ZrAu2 in I4/mmm
functional: rev-vdW-DF2
formation energy: -0.64 eV per atom

orthorhombic SrMgSnSe4 in Fdd2
functional: DFT-LDA
lattice constant a: 21.302 Å
lattice constant b: 21.534 Å
lattice constant c: 13.188 Å
observed: a = 21.76, b = 21.858, c = 13.406 Å (293 K, diffraction, on the paper's own axes)